First-principles data

TiHfCN [P4/mmm] by DFT-PBEsol → formation energy per atom -1.48 eV per atom
NiFe [Pm-3m] by DFT-PBE → density of states within about 0.2 eV of the Fermi energy 1.570 states/eV per atom, avg. Fermi velocity v_F 2.739 10⁵ m/s, spin polarisation near the Fermi level -78.49 %, largest on-site spin moment 2.869 μB; vs experimental value: NiFe (alloy, Fm-3m): ordered moment = 2.6 μB (for Fe, neutron diffuse scattering)
SiO2 [P6222], -0.5% uniaxial strain along [0001] by DFT-PBE → atomic volume 14.0 A^3/atom; vs experimental value: unstrained SiO2 (P6222): volume = 13.23 Å³/atom (diffraction)
MgAgZn2 [Fm-3m], 4 GPa by PBE+D3(BJ) → density of states within about 0.2 eV of the Fermi energy 0.222 states/eV per atom, avg. Fermi velocity v_F 13.21 10⁵ m/s
Ba2ScNbO6 [P4/mmm] by DFT-PBE → theoretical lowest direct bandgap 0.732 eV
MgZn2-type ScRu2, (10-10) biaxial strain, ε_∥ = +2.25%, ε_⊥ = 0 by DFT-r2SCAN → mean nearest-neighbour distance 2.690 angstrom, shortest Ru nearest-neighbour distance 2.491 angstrom, maximum distance from Ru to its first-shell neighbors 2.697 angstrom
CaPb [P4/mmm] by DFT-PBEsol → ρ_calc 7.162 g/cm³, mean nearest-neighbour distance 3.387 angstrom, lattice parameter along the a axis 3.553 angstrom, length of lattice vector c 4.542 angstrom, mean distance between the lead site and the 10 closest atoms 3.420 angstrom
PtNiAu2 [P2/m] by MACE-MPA-0 (machine-learned potential) → lowest Γ-point phonon frequency excluding acoustic modes (imaginary reported as negative) 19.68 1/cm
NbO [Pm-3m], (001) in-plane biaxial strain of +2% by DFT-PBEsol (remark: without LO-TO splitting) → ω_max(Γ) 517 1/cm
Ag2H [P-3m1] by DFT (LDA) → formation energy per atom 0.10 eV per atom
BiAlO3 [R3m], at 7.5 GPa by DFT-PBE → electron effective mass 0.27 m_0
δ-GaSe [P6_3mc], +1% strain applied along the [11-20] axis by DFT-r2SCAN → electron effective mass 0.14 m_0; vs experimental value: unstrained GaSe (phase not stated): electron mass = 0.5 m_e (in the basal plane, indirect-gap conduction band minimum)
InAs [P4/mmm], cell parameters taken from InSb by vdW-DF-C09 (remark: doubtful) → avg. Fermi velocity v_F 10.22 10⁵ m/s
Pb2LaBiO6 [P4/mmm] by SevenNet-0 (machine-learned potential) (remark: without LO-TO splitting) → ω_max(Γ) 619 1/cm
BaPbSn2O6 [Amm2] by DFT-r2SCAN → reciprocal of the direction-averaged inverse hole effective mass 1.426 m_0
In5GaN4As2 [P31m] by DFT-PBEsol → atomic volume 18.3 A^3/atom
KLaTi2O6 [Amm2] by DFT-HSE06 → theoretical E_gap 3.34 eV
Cu2Co2AsSb [P4mm] by DFT-PBE → atomic volume 14.6 A^3/atom
NaMgNiF6 [P-31c] by PBE+U → magnetization M 0.00 μB/atom
Si2GeSn [P3m1], (0001) in-plane biaxial strain of +3% by DFT-r2SCAN (remark: without LO-TO splitting) → ω_max(Γ) 373 1/cm
ScLaBiFeO6 [R3], +1.5% strain applied along the [0001] axis by SevenNet-l3i5 (machine-learned potential) (remark: not the ground state) → atomic volume 13.4 A^3/atom
Na2MnNiO4 [I-4m2] by PET-OMat-S (machine-learned potential) → isotropic shear modulus μ (Hill approximation) 61.85 GPa, Young's modulus E in the Hill approximation 153.2 GPa, elastic stiffness coefficient c11 187.0 GPa, elastic stiffness coefficient c12 67.07 GPa, elastic stiffness coefficient c13 46.83 GPa, elastic stiffness coefficient c33 186.1 GPa
ZrPtSi [Pnma] by DFT-PBEsol → lattice parameter along the a axis 6.578 angstrom, cell parameter along the b axis 3.888 angstrom, length of lattice vector c 7.536 angstrom, ρ_calc 10.84 g/cm³, mean nearest-neighbour distance 2.563 angstrom; vs experimental value: a = 6.597, b = 3.902, c = 7.54 Å (powder XRD, on the paper's own axes)
ScAs [P6_3/mmc], NiAs-type before relaxation by MACE-MPA-0 (machine-learned potential) → energy relative to the rock-salt phase 107.6 meV/atom
GaBAs2 [P-4m2], 4 GPa by DFT-PBE → atomic volume 17.7 A^3/atom
Li3Cd [Fm-3m] by DFT-PBE (remark: without LO-TO splitting) → ω_max(Γ) 342 1/cm
GeSiC2 [P-6m2] by GW (G0W0 from PBE) → theoretical lowest direct bandgap 2.133 eV
Al2AsSb [P3m1], +2% uniaxial strain along [0001] by PBE+D3(BJ) → atomic volume 26.1 A^3/atom
SrGaGeH [P3m1], (10-10) in-plane biaxial strain of -2% by DFT-r2SCAN → E_strain 6.408 meV/atom, average in-plane stress (σ_xx + σ_yy)/2 (tensile > 0) -2.468 GPa
CdZnSn2O6 [R3], (10-10) biaxial strain, ε_∥ = -2.25%, ε_⊥ = 0 by MACE-MPA-0+D3(BJ) (machine-learned potential) → E_strain 13.11 meV/atom, average in-plane stress (σ_xx + σ_yy)/2 (tensile > 0) -8.045 GPa
Ti3MoAl8 [Amm2], +0.75% strain applied along the [100] axis by EAM (force field) → E_strain 0.112 meV/atom, uniaxial stress (tension positive) 0.212 GPa
ZrSnS4, freestanding sheet by DFT-PBE → lattice parameter along the a axis 3.679 angstrom, cell parameter along the b axis 6.477 angstrom, mean nearest-neighbour distance 2.572 angstrom, thickness between the outermost atoms 2.931 angstrom